Calculated properties

* Sr₅MgO₆ (strontium magnesium oxide) (C2/m): PBEsol+D3 (remark: doubtful: it includes the strain energy of another functional's geometry) ΔEf -2.75 eV/atom
* chalcostibite copper antimony disulfide (Pnma), -2.4% biaxial strain in the (100) plane: r²SCAN min. optical phonon freq. at Γ (imag. as negative) 34.33 cm⁻¹, lattice thermal conductivity (κxx + κyy + κzz)/3 at 300 K 3.830 W m-1 K-1, κl,avg (300 K, no isotope scattering) 3.845 W m-1 K-1; vs experimental value: unstrained CuSbS2 (Pnma): thermal conductivity = 1.5 W/(m K) (300 K)
* F3 Na3 O3 Te1 (R3), at 3 GPa: PBEsol atomic volume 12.8 Å^3/atom
* Ga5P2AsSb2 (R3m): PBEsol atomic volume 23.9 Å^3/atom
* HfSH2 (Pmn21): evGW@r2SCAN calculated minimum direct band gap 1.020 eV
* SrPdP (strontium palladium phosphide) (P6₃/mmc): r²SCAN atomic volume 22.0 Å^3/atom
* Hf-Zr-Cu compound HfZr₂Cu (P4/mmm): HISS atomic volume 20.4 Å^3/atom
* gray arsenic: LDA (remark: without LO-TO splitting) highest-frequency Γ mode without LO–TO splitting 232 cm⁻¹; vs experimental value: highest zone-centre phonon = 257 cm⁻¹ (A1g mode, crystalline As, Raman spectroscopy)
* Sc₂AlGaN₄ (scandium aluminum gallium nitride) (C2/m), +2.4% biaxial strain in the (001) plane: HSE06 calculated minimum direct band gap 2.632 eV
* Al1 Ge1 Sb1 Se1 (P3m1): rVV10 ΔEf -0.31 eV/atom
* phosphorus trichloride (P6₃), at 1 GPa: PBEsol+D3(BJ) atomic volume 23.9 Å^3/atom
* NaBaSF (P4/nmm): PBEsol elastic constant C13 30.74 GPa, elastic constant C33 60.64 GPa, elastic constant C44 24.69 GPa, Poisson's ratio (Voigt–Reuss–Hill average) 0.278, longitudinal wave velocity of the polycrystalline aggregate 4.275 km s⁻¹, polycrystalline transverse sound velocity 2.370 km s⁻¹
* Sc₂O (scandium oxide) (I4₁/amd): r²SCAN (ρλ)_c 20.64 10⁻¹⁶ Ω m²
* Bi1 O1 P1 Sr4 (I4mm): optPBE-vdW (remark: doubtful) hole conductivity effective mass (directional harmonic mean) 0.309 m_0
* Zr₃Te (zirconium telluride) (Pm3̄n): r²SCAN bulk modulus 104 GPa
* Cl3 Ge1 (R3̄), on the lattice of SiCl3: HSE06+D3 calculated minimum direct band gap 4.884 eV